compound	space group	case	functional	remark	theoretical band gap [eV]	experimental value
HfTaCN	Pmma, no. 51	on the lattice of HfZrCN	WC	-	0.00	-
NbCoGa2	P4/mmm, no. 123	-2% uniaxial strain along [100]	PBEsol+DMFT	-	0.00	-
Ti2MoNi	P4/mmm	-	rev-vdW-DF2	-	0.00	-
ordered In0.4Al0.6N	R3m, no. 160	at 20 GPa	DSH+SOC	-	2.81	-
rutile stannic oxide	P42/mnm, no. 136	+3% biaxial strain in the (100) plane, other dimensions held	GGA-PBEsol	-	0.24	unstrained SnO2 (rutile, P42/mnm): band gap 3.8 eV (powder, UV-vis-NIR diffuse reflectance)
GaAlB3N5	R3m, no. 160	+1.5% biaxial strain in the (0001) plane	HSEsol	-	3.83	-
rhombohedral tungsten disulphide	-	+6.75% shear strain between [11-20] and [0001]	DFT-LDA	-	1.04	unstrained WS2 (3R, R3m): optical gap 2.07 eV
PtCdAgZn	P4mm, no. 99	-	HSE03+SOC	doubtful: it relaxed to a cell whose proportions differ from the given one's by over 8%	0.00	-
Ti2W3C2N3	P-6m2, no. 187	-	GGA-PBEsol	-	0.00	-
In3S2	C2/m, no. 12	-	DFT-LDA	-	0.00	-
ZrAgIn	F-43m, no. 216	-	HSEsol	doubtful: the gap is so narrow that the bands may be crossed or inverted	0.14	-
wulfenite (lead(II) molybdate)	I41/a, no. 88	at 3 GPa	AM05	-	2.41	-
ordered In0.8Ga0.2P	I-4, no. 82	-	HSE	-	1.61	In0.8Ga0.2P (alloy, F-43m): band gap 1.54 eV (single crystal, 300 K, direct, absorption)
Sc2In2YN5	R-3m, no. 166	-	MN12-SX	-	1.85	-
ordered Ga0.8Al0.2P	I-4, no. 82	on the lattice of Ga4AlAs5	optB86b-vdW	-	1.13	-
Sr2N2Cl	C2/c	-	HISS	doubtful: a missing or small moment may come from starting with too little spin, or none	0.00	-
Sn3NiN	Cmcm, no. 63	-	r²SCAN	-	0.00	-
In7N3As3Sb	Imm2, no. 44	-0.8% uniaxial strain along [001]	WC	-	0.00	-
WRh3Al4	Pmmm, no. 47	-	HSE	-	0.00	-
V3B4	Immm	+1% uniaxial strain along [100]	HISS	-	0.00	-
orthorhombic perovskite bismuth indate	Pna21, no. 33	+2.4% biaxial strain in the (001) plane	DD-r2SCANH	-	4.62	-
indium(III) arsenate	Cmmm, no. 65	-	HSE	-	1.89	-
Mo2ReSSe5	Cm, no. 8	-1.6% biaxial strain in the (001) plane	r2SCAN+D3(BJ)	-	0.00	-
InTe	Fm-3m	-1.2% biaxial strain in the (111) plane	HSE	-	0.00	unstrained InTe (I4/mcm): band gap 0.22 eV (polycrystal, optical absorption)
Al4NAs3	Pmm2, no. 25	-	DFT-LDA	-	0.00	-
Na2MgZrSe4	P2/m, no. 10	+1% biaxial strain in the (010) plane, other dimensions held	HSE	-	1.50	-
Tl2PdHgBr6	C2/m	on the lattice of Tl2PdHgCl6	HSE	-	2.04	-
EuGe2-type barium disilicide	-	-1.6% uniaxial strain along [11-20]	GGA-PBEsol	-	0.00	unstrained BaSi2 (phase not stated): band gap 1.3 eV (approximate value)
BaLu2Se3	P-3m1, no. 164	-	OFR2	-	0.00	-
Mg2Zn3Se4Te	Imm2, no. 44	at 6 GPa	HSE	-	2.57	-
CoCN2	R-3m	-	r²SCAN	doubtful: a missing or small moment may come from starting with too little spin, or none	0.00	-
Sn2PtSSe5	P3m1, no. 156	at 6 GPa	rVV10	-	0.00	-